Calculated properties

rock-salt yttrium monoarsenide
functional: PBEsol, Reuss's bound at 300 K
PBEsol Reuss bulk modulus KR at room temperature: 80 GPa

HfMoSb4 (Cm, no. 8)
functional: PBEsol, Reuss's bound at 300 K
PBEsol Reuss bulk modulus KR at room temperature: 96 GPa

NaAu2Si2 (I4/mmm, no. 139)
functional: PBEsol, Reuss's bound at 300 K
PBEsol Reuss bulk modulus KR at room temperature: 83 GPa

NdIrSi3 (I4mm, no. 107)
functional: PBEsol, Reuss's bound at 300 K
PBEsol Reuss bulk modulus KR at room temperature: 133 GPa

Y2Au (Pnma)
functional: PBEsol, Reuss's bound at 300 K
PBEsol Reuss bulk modulus KR at room temperature: 66 GPa

CaIrIn4 (Pmma, no. 51)
functional: PBEsol, Reuss's bound at 300 K
PBEsol Reuss bulk modulus KR at room temperature: 68.8 GPa

La2Yb2Sb3 (I-4, no. 82)
functional: PBEsol, Reuss's bound at 300 K
PBEsol Reuss bulk modulus KR at room temperature: 50.5 GPa

cubic Laves phase LaNi2
functional: PBEsol, Reuss's bound at 300 K
PBEsol Reuss bulk modulus KR at room temperature: 111 GPa

OsPdP6 (C2/m, no. 12)
functional: PBEsol, Reuss's bound at 300 K
PBEsol Reuss bulk modulus KR at room temperature: 157.5 GPa

Nb2MoSi2 (P4/mbm, no. 127)
functional: PBEsol, Reuss's bound at 300 K
PBEsol Reuss bulk modulus KR at room temperature: 210 GPa

AlB2-type scandium diboride
functional: PBEsol, Reuss's bound at 300 K
PBEsol Reuss bulk modulus KR at room temperature: 192 GPa
experiment: bulk modulus = 196 GPa (powder, high-pressure X-ray diffraction)

antiperovskite Nd3PbN (Pm-3m)
functional: PBEsol, Reuss's bound at 300 K
PBEsol Reuss bulk modulus KR at room temperature: 80.1 GPa

Hf2ZrSnN (Cmcm, no. 63)
functional: PBEsol, Reuss's bound at 300 K
PBEsol Reuss bulk modulus KR at room temperature: 146 GPa

tetragonal LaC2 (I4/mmm)
functional: PBEsol, Reuss's bound at 300 K
PBEsol Reuss bulk modulus KR at room temperature: 94 GPa
experiment: bulk modulus = 76.3 GPa (tetragonal CaC2-type, 300 K, synchrotron powder XRD in diamond anvil cell)

ScB2C2 (Pbam)
functional: PBEsol, Reuss's bound at 300 K
PBEsol Reuss bulk modulus KR at room temperature: 166.1 GPa

AlB2-type ZrB2 (P6/mmm)
functional: PBEsol, Reuss's bound at 300 K
PBEsol Reuss bulk modulus KR at room temperature: 242 GPa
experiment: bulk modulus = 218 GPa

YCdTlPb (Pmmm, no. 47)
functional: PBEsol, Reuss's bound at 300 K
PBEsol Reuss bulk modulus KR at room temperature: 54.2 GPa

zinc-blende ZnS (F-43m, no. 216)
functional: PBEsol, Reuss's bound at 300 K
PBEsol Reuss bulk modulus KR at room temperature: 76.5 GPa
experiment: bulk modulus = 76.9 GPa (zincblende, experimental value quoted from literature)

NaPd3H (Pm-3m)
functional: PBEsol, Reuss's bound at 300 K
PBEsol Reuss bulk modulus KR at room temperature: 109 GPa

Hf2BN (R3m)
functional: PBEsol, Reuss's bound at 300 K
PBEsol Reuss bulk modulus KR at room temperature: 219 GPa

BaAu4Cd2 (Pnnm)
functional: PBEsol, Reuss's bound at 300 K
PBEsol Reuss bulk modulus KR at room temperature: 78.2 GPa

Pr2MgAu5Hg2 (R-3m)
functional: PBEsol, Reuss's bound at 300 K
PBEsol Reuss bulk modulus KR at room temperature: 86.2 GPa

B2 NdZn
functional: PBEsol, Reuss's bound at 300 K
PBEsol Reuss bulk modulus KR at room temperature: 56 GPa

Sc7P3 (P63mc)
functional: PBEsol, Reuss's bound at 300 K
PBEsol Reuss bulk modulus KR at room temperature: 78.5 GPa

AuCu3-type TbTl3
functional: PBEsol, Reuss's bound at 300 K
PBEsol Reuss bulk modulus KR at room temperature: 53.2 GPa

Y2S3 (diyttrium trisulfide) (C2/m, no. 12)
functional: PBEsol, Reuss's bound at 300 K
PBEsol Reuss bulk modulus KR at room temperature: 49 GPa

TbPO4 (terbium(III) phosphate) (I4_1/amd, no. 141)
functional: PBEsol, Reuss's bound at 300 K
PBEsol Reuss bulk modulus KR at room temperature: 140 GPa

NaMg4Tl4Pb (P4/m)
functional: PBEsol, Reuss's bound at 300 K
PBEsol Reuss bulk modulus KR at room temperature: 31 GPa

Th2Mo2C3 (C2/m)
functional: PBEsol, Reuss's bound at 300 K
PBEsol Reuss bulk modulus KR at room temperature: 168.4 GPa

YTh2S (R3m, no. 160)
functional: PBEsol, Reuss's bound at 300 K
PBEsol Reuss bulk modulus KR at room temperature: 59 GPa

Zr5SiBi3 (P6_3/mcm, no. 193)
functional: PBEsol, Reuss's bound at 300 K
PBEsol Reuss bulk modulus KR at room temperature: 108 GPa

Mn2Fe3B4 (Immm, no. 71)
functional: PBEsol, Reuss's bound at 300 K
PBEsol Reuss bulk modulus KR at room temperature: 234.8 GPa